Simulation summary

Measurements on WSSe (P3m1) find an optical gap of 1.89 eV (film, 1 layer, 4 K, reflectance contrast and photoluminescence). rVV10 gives WSSe in Pmma a computed band-gap energy of 0.88 eV.
HISS gives VKCl6 in F-43m a computed band-gap energy of 2.45 eV.
SOGGA predicts that In6TiSc5 in Immm has a computed band-gap energy of 0.00 eV.
HSE12 gives the AuKC2(110) surface in P4/mmm (film 12.0 angstroms in thickness) a computed band-gap energy of 3.19 eV.
HSE06 hybrid DFT predicts that Au4VSc in P4/mmm has a computed band-gap energy of 0.00 eV.
HISS gives the NbYSi(100) surface in I4/mmm (film 7.9 angstroms in thickness) a computed band-gap energy of 0.00 eV.
BEEF-vdW gives the GaScMg(001) surface in Pnma (film 16.6 angstroms in thickness) a computed band-gap energy of 0.00 eV.
r2SCAN meta-GGA gives Bi2AuY in P4/nmm a computed band-gap energy of 0.00 eV.
HSE06 hybrid DFT predicts that the Ag4Si(001) surface in P-42_1c (film 8.6 angstroms in thickness) has a computed band-gap energy of 0.00 eV.
HISS predicts that a (001) surface slab of calcium dioxide (t ≈ 14 Å, outermost Ca atoms replaced with Sr) has a computed band-gap energy of 4.03 eV.
HSE06 hybrid DFT predicts that the (100) surface of HfTiTa2Ge2 in I4mm (3.8 Å film) has a computed band-gap energy of 0.00 eV.
mBJ predicts that Sr3Ca3HfO8 in C2/m has a computed band-gap energy of 5.46 eV.
r²SCAN+SOC predicts that the CuSr(11-20) surface in R-3m (film 4.3 angstroms in thickness) has a computed band-gap energy of 0.00 eV.
DFT-LDA predicts that the (110) surface of Y5RhAu4 in P4/mmm (9.9 Å film) has a computed band-gap energy of 0.00 eV.
HSE06 hybrid DFT predicts that SnNi2Hf2 in P4_2/mnm has a computed band-gap energy of 0.00 eV.
HSE06 hybrid DFT gives the (010) surface of BiAlTe3 in P21/m (12.4 Å film) a computed band-gap energy of 1.50 eV.
r2SCAN meta-GGA predicts that the (101) surface of Pt5PdZn4 in P4/mmm (11.1 Å film) has a computed band-gap energy of 0.00 eV.
HISS gives the SnMnTl2Cl6(11-20) surface in R-3 (film 11.1 angstroms in thickness) (remark: not the ground state) a computed band-gap energy of 3.87 eV.
r²SCAN+SOC gives AlAu2Ag6 in Immm a computed band-gap energy of 0.00 eV.
DFT-LDA predicts that the cesium nickel tribromide(11-20) surface in P6_3/mmc (film 14.8 angstroms in thickness) has a computed band-gap energy of 0.36 eV.
HSE06 hybrid DFT predicts that ordered Sc0.5Ga0.5N in R-3m has a computed band-gap energy of 2.62 eV.
HISS gives the Rb2HOBr(010) surface in P2_1/m (film 8.8 angstroms in thickness) a computed band-gap energy of 5.33 eV.
In experiments on bulk TiO2 (anatase, I41/amd), the band gap is 3.2 eV (bulk value). r²SCAN+D3(BJ)-ATM gives a (101)-oriented surface of anatase (titania) (film 10.5 angstroms in thickness) a computed band-gap energy of 2.93 eV.
r2SCAN meta-GGA gives Al2RuNiMn2Ti2 in P-4m2 a computed band-gap energy of 0.00 eV.
HISS predicts that Rh8Co in I4/mmm (remark: not the ground state) has a computed band-gap energy of 0.00 eV.
Measurements on KLaS2 (R-3m) find a band gap of 3.82 eV (doped, band edge in photoluminescence excitation). HSE06 hybrid DFT gives the potassium lanthanum sulfide(11-20) surface in R-3m (film 8.5 angstroms in thickness) a computed band-gap energy of 3.49 eV.
HSE03 predicts that the TaTiB3(001) surface in Cmcm (film 10.7 angstroms in thickness) has a computed band-gap energy of 0.00 eV.
GGA-PBEsol gives the (010) surface of InAlS2 in Ima2 (4.5 Å film) a computed band-gap energy of 1.70 eV.
HSEsol gives the Ga2In2As3Sb(010) surface in Cm (film 10.6 angstroms in thickness) a computed band-gap energy of 1.18 eV.
r2SCAN meta-GGA gives TlLiSe2 in I-42d a computed band-gap energy of 1.19 eV.
optPBE-vdW gives the (110) surface of RhNi4 in I4/mmm (7.2 Å film) a computed band-gap energy of 0.00 eV.
GW (G₀W₀@PBE) predicts that Rb5KBr6 in Cm has a computed band-gap energy of 6.51 eV.